compound, space group, case, functional, result, observed
cubic AlCoMn2, "F-43m, cubic", "Ag at the Mn position (Ag(Mn)) (next to 4 Al and 4 Mn), 6.25% Ag", r2SCAN meta-GGA, "unit-cell edge length a 5.936 Å; ⟨dNN⟩ (dopant site, 8-fold coordination) 2.604 Å; atomic volume change ΔΩ/Ω0 1.485 %", -
hexagonal Pd6ZrSi4, "P-6m2, hexagonal", "Pt at the Pd position (Pt(Pd)) (11-fold site), 1 in 36", r2SCAN meta-GGA, "unit-cell edge length a 7.125 Å; c 3.737 Å; ⟨dNN⟩ (dopant site, 11-fold coordination) 2.717 Å; atomic volume change ΔΩ/Ω0 0.044 %", -
orthorhombic MoTiHf2N2, "Amm2, orthorhombic", -, r2SCAN meta-GGA, unit-cell edge length a 3.159 Å; b-axis lattice constant 7.484 Å; c 6.963 Å, -
triclinic Al2Fe3Si3, "P-1, triclinic", "Ge at the Si position (Ge(Si)) (6-fold site), 1 in 12", r2SCAN meta-GGA, "unit-cell edge length a 4.575 Å; b-axis lattice constant 6.277 Å; c 7.404 Å; ⟨dNN⟩ (dopant site, 6-fold coordination) 2.440 Å; atomic volume change ΔΩ/Ω0 0.675 %", -
tetragonal In4Zr5Hf, "P4/mmm, tetragonal", -, r2SCAN meta-GGA, unit-cell edge length a 3.151 Å; c 22.42 Å; mass density 8.163 g/cm3; mean nearest-neighbor separation 3.143 Å; minimum atomic pair distance r_min 3.136 Å, -
NbS3-I, -, "Cd at the Nb position (Cd(Nb)) (site 1 of 2), 1 in 8", r2SCAN+D3(BJ), "unit-cell edge length a 5.009 Å; b-axis lattice constant 6.898 Å; c 9.089 Å; ⟨dNN⟩ (dopant site, 8-fold coordination) 2.728 Å; atomic volume change ΔΩ/Ω0 2.193 %", -
trigonal Mo3W2Nb4, "P-3m1, trigonal", -, r2SCAN meta-GGA, unit-cell edge length a 4.544 Å; c 8.374 Å, -
cubic Al8Cu3Ru, "Pm-3m, cubic", "Cd at the Al position (Cd(Al)), 1 in 32", r2SCAN meta-GGA, "unit-cell edge length a 5.792 Å; ⟨dNN⟩ (dopant site, 4-fold coordination) 2.603 Å; atomic volume change ΔΩ/Ω0 0.882 %", -
inverse perovskite SnYb3O, -, "Sb at the Sn position (Sb(Sn)), 1 in 8", r2SCAN meta-GGA, "unit-cell edge length a 4.754 Å; ⟨dNN⟩ (dopant site, 12-fold coordination) 3.378 Å; atomic volume change ΔΩ/Ω0 -0.244 %", -
monoclinic AgTeO3, "P21/m, monoclinic", "Bi at the Te position (Bi(Te)) (6-fold site), 1 in 8", r2SCAN meta-GGA, "unit-cell edge length a 5.526 Å; b-axis lattice constant 7.513 Å; c 6.899 Å; ⟨dNN⟩ (dopant site, 6-fold coordination) 2.115 Å; atomic volume change ΔΩ/Ω0 0.837 %", -
monoclinic SnGeBi2Se5, "Cm, monoclinic", -, HSE06 hybrid DFT, unit-cell edge length a 13.38 Å; b-axis lattice constant 5.855 Å; c 9.414 Å; mass density 6.296 g/cm3; mean nearest-neighbor separation 2.688 Å; angle β between the conventional lattice vectors a and c 134.1 °, -
tetragonal Pt2RuTa, "P4/mmm, tetragonal", -, r2SCAN meta-GGA, unit-cell edge length a 3.865 Å; c 4.046 Å, -
rhombohedral InAgSe2, "R-3m, rhombohedral", "Ca at the In position (Ca(In)), 14.3% Ca", r2SCAN meta-GGA, "unit-cell edge length a 3.995 Å; c 19.70 Å; ⟨dNN⟩ (dopant site, 6-fold coordination) 2.954 Å; atomic volume change ΔΩ/Ω0 0.572 %", -
orthorhombic Sc2S3, "Fddd, orthorhombic", "Co at the Sc position (Co(Sc)) (site 2 of 2), 1 in 16", HSE06 hybrid DFT, "unit-cell edge length a 7.358 Å; b-axis lattice constant 10.33 Å; c 22.03 Å; ⟨dNN⟩ (dopant site, 6-fold coordination) 2.397 Å; atomic volume change ΔΩ/Ω0 -1.859 %", -
rhombohedral Nb4Ba5LiO15, "R-3m, rhombohedral", -, r2SCAN meta-GGA, unit-cell edge length a 5.803 Å; c 35.75 Å, "a = 5.801, c = 35.675 Å (298 K, diffraction)"
hexagonal AuCaP, "P63/mmc, hexagonal", -, r2SCAN meta-GGA, unit-cell edge length a 4.264 Å; c 7.945 Å, "a = 4.245, c = 7.87 Å (diffraction)"